DFT results

Task: estimate the DFT-PBE result for Ge4Si3Ti [P-43m, cubic].
Answer: electron effective mass 0.45 electron masses

Experiment gives CdZn3Se4 (alloy, F-43m) a band gap of 2.46 eV (film, 15 K, photoluminescence).
Task: estimate the HSE06@PBE result for CdZn3Se4 [P-43m] (+1.6% biaxial strain in the (001) plane, other dimensions held).
Answer: calculated band gap 1.86 eV